Calculated properties

alpha-K2Hg3Sn2S8, structure from r2SCAN with the rVV10 vdW correction by GLLB-SC => computed Eg^dir 3.08 eV
zinc blende mercuric selenide (space group F-43m, No. 216) by HSE06+D3 => Debye characteristic temperature 148 K; vs measured: Debye temperature 152 K (zinc blende, from elastic constants)
CsCu2I3 (space group Cmcm) by HSEsol => average volume per atom 34 A^3/atom; vs measured: volume 35.30 Å³/atom (diffraction)
3R-indium monoselenide by HSE06 => computed bandgap energy 1.6 eV; vs measured: band gap 1.32 eV (rhombohedral, indirect)
lanthanum oxybromide (space group P4/nmm, No. 129) by HSEsol => computed bandgap energy 5.1 eV; vs measured: optical gap 5.35 eV (powder, diffuse reflectance edge)
orthorhombic beryllium silicon nitride by r²SCAN0 => elastic stiffness c33 567 GPa, elastic stiffness c44 176 GPa, elastic stiffness c66 204 GPa
zinc-blende InP (space group F-43m) by r²SCANh => formation energy per atom -0.4 eV per atom; vs measured: formation enthalpy -75 kJ/mol (298 K, thermochemical tables)
Hf2Au (space group I4/mmm) by HSE06 => average volume per atom 21 A^3/atom; vs measured: volume 20.19 Å³/atom (diffraction)
RbPb2Br5 (space group I4/mcm, No. 140) by revPBE+D3 => unit cell dimension a 8.447 Å, unit cell dimension c 14.461 Å; vs measured: a = 8.43, c = 14.5 Å (K3_4)
cubic rubidium manganese trifluoride by r²SCANh => computed bandgap energy 5.0 eV
CsCl-type thallous bromide by vdW-DF2 => bulk modulus 20 GPa; vs measured: bulk modulus 22.46 GPa
trirutile cobalt tantalate by r²SCAN0 => average volume per atom 11 A^3/atom; vs measured: volume 11.43 Å³/atom (diffraction)